{"formula": "InGaN₂", "sg": "P4̄m2", "case": "at 5 GPa", "xc": "PBEsol+D3(BJ)", "mean atomic volume [A^3/atom]": 12.9}
{"formula": "Rh5Ni", "sg": "P4/mmm", "case": "-1% uniaxial strain along [001]", "xc": "PBEsol", "mean atomic volume [A^3/atom]": 13.0}
{"formula": "LaAlCl₆", "sg": "Fm3̄m", "xc": "PBEsol+SOC", "mean atomic volume [A^3/atom]": 32.4}
{"formula": "Hf₂Ga", "sg": "I4/mmm", "xc": "PET-OMAD-S (machine-learned potential)", "mean atomic volume [A^3/atom]": 19.4, "observed": "Hf2Ga (I4/mcm): volume = 19.74 Å³/atom (diffraction)"}
{"formula": "In₄Al₂P₃Sb₃", "sg": "P3m1", "case": "+1.6% uniaxial strain along [11-20]", "xc": "r²SCAN", "mean atomic volume [A^3/atom]": 28.6}
{"formula": "Al₃BP₄", "sg": "P4̄m2", "xc": "PBEsol", "mean atomic volume [A^3/atom]": 18.1}
{"formula": "FrCs4HBr4", "sg": "I4/m", "xc": "PBEsol", "mean atomic volume [A^3/atom]": 44.5}
{"formula": "Pd", "case": "+1.6% biaxial strain in the (110) plane", "xc": "r²SCAN", "mean atomic volume [A^3/atom]": 15.2, "observed": "unstrained Pd (Fm-3m): volume = 14.71 Å³/atom (diffraction)"}
{"formula": "MoZr₂TiN₄", "sg": "Pmm2", "xc": "r²SCAN", "mean atomic volume [A^3/atom]": 10.9}
{"formula": "monoclinic SiAs", "sg": "C2/m", "case": "at 1.5 GPa", "xc": "rVV10", "mean atomic volume [A^3/atom]": 22.3}
{"formula": "monoclinic Ga₂Se₃", "case": "+4.5% biaxial strain in the (010) plane", "xc": "PET-OMat-S (machine-learned potential)", "mean atomic volume [A^3/atom]": 28.2, "observed": "unstrained Ga2Se3 (Cc): volume = 24.56 Å³/atom (diffraction)"}
{"formula": "InSe", "sg": "C2/m", "case": "-0.75% biaxial strain in the (100) plane", "xc": "PET-MAD-S 1.6+D3(BJ) (machine-learned potential)", "remark": "doubtful: it relaxed to a cell whose proportions differ from the given one's by over 8%", "mean atomic volume [A^3/atom]": 26.6}
{"formula": "SrCa₄CdSe₆", "sg": "C2/m", "case": "-2.4% biaxial strain in the (010) plane", "xc": "PET-OMat-S (machine-learned potential)", "mean atomic volume [A^3/atom]": 26.1}
{"formula": "WRu₅", "sg": "P6̄2m", "xc": "PBEsol", "mean atomic volume [A^3/atom]": 13.7}
{"formula": "TaNb2Mn3", "sg": "P4/mmm", "xc": "HSE06", "mean atomic volume [A^3/atom]": 14.1}
{"formula": "MgHf3N4", "sg": "Pm-3m", "xc": "PBEsol", "mean atomic volume [A^3/atom]": 11.1}
{"formula": "SnPb₃C₂Ge₂", "sg": "Pmm2", "case": "-1.6% biaxial strain in the (001) plane", "xc": "PBEsol", "mean atomic volume [A^3/atom]": 23.6}
{"formula": "Sc₃In₃GaN₇", "sg": "R3m", "xc": "r²SCAN", "mean atomic volume [A^3/atom]": 11.6}
{"formula": "LaNi2As2", "sg": "I4/mmm", "case": "-0.75% biaxial strain in the (001) plane", "xc": "r²SCAN", "mean atomic volume [A^3/atom]": 17.4}
{"formula": "InGeS₃", "sg": "C2/m", "xc": "HSE06+D3(BJ)", "mean atomic volume [A^3/atom]": 21.8}
{"formula": "CdZn₂Se₃", "sg": "Imm2", "xc": "r²SCAN", "mean atomic volume [A^3/atom]": 24.6}
{"formula": "Cu8Co", "sg": "I4/mmm", "xc": "r²SCAN", "mean atomic volume [A^3/atom]": 11.5}
{"formula": "AuSbO2", "sg": "P21/m", "xc": "MACE-MPA-0 (machine-learned potential)", "mean atomic volume [A^3/atom]": 17.4}
{"formula": "Zr₂Ti₂AsSb", "sg": "I4mm", "xc": "r²SCAN", "mean atomic volume [A^3/atom]": 19.1}
{"formula": "ZnGa₂O₄ spinel", "xc": "PET-OMat-S (machine-learned potential)", "mean atomic volume [A^3/atom]": 10.8}
{"formula": "D03 Mn3Ga", "sg": "Fm-3m", "xc": "HSE12s", "remark": "not the ground state; doubtful", "mean atomic volume [A^3/atom]": 17.6}
{"formula": "Ni5Al3", "sg": "Im-3m", "xc": "MACE-MPA-0 (machine-learned potential)", "mean atomic volume [A^3/atom]": 11.6}
{"formula": "B2 CoAl", "sg": "Pm3̄m", "case": "+1% biaxial strain in the (111) plane", "xc": "LDA", "mean atomic volume [A^3/atom]": 11.0}
{"formula": "zircon-type BiVO₄", "case": "-0.8% biaxial strain in the (001) plane", "xc": "revTPSS", "mean atomic volume [A^3/atom]": 14.3, "observed": "unstrained BiVO4 (I41/amd): volume = 14.63 Å³/atom (diffraction)"}
{"formula": "ZrNbGa₂Sb₂", "sg": "P4mm", "xc": "PBEsol", "mean atomic volume [A^3/atom]": 19.9}
{"formula": "MgAgCuIn", "sg": "F4̄3m", "xc": "PET-MAD-S 1.6 (machine-learned potential)", "mean atomic volume [A^3/atom]": 17.1}
{"formula": "NiAg₂SnTe₄", "sg": "I4̄2m", "xc": "SevenNet-l3i5 (machine-learned potential)", "mean atomic volume [A^3/atom]": 30.6}